{"formula": "Cs3As2Br9", "sg": "P-3m1", "xc": "r²SCANh", "calculated bandgap energy [eV]": 2.71}
{"formula": "zinc-blende GaSb", "sg": "F-43m", "xc": "QSGW", "calculated bandgap energy [eV]": 1.01, "expt.": "band gap = 0.7 eV (zincblende, 300 K)"}
{"formula": "USb2O6", "sg": "C2/m", "case": "wavelength: 589", "xc": "HSE06", "n(589 nm, HSE06)": 2.23, "double refraction at 589 nm calculated from HSE06 hybrid-functional bands": 0.124}
{"formula": "FeNbSe3", "sg": "P21/m", "xc": "r²SCAN+rVV10", "volumetric mass density [g/cm3]": 5.83, "E_hull (compound itself excluded from the hull) [meV atom⁻¹]": 37, "cohesive energy per atom [eV/atom]": 4.69, "DOS at EF [per eV per atom]": 0.15}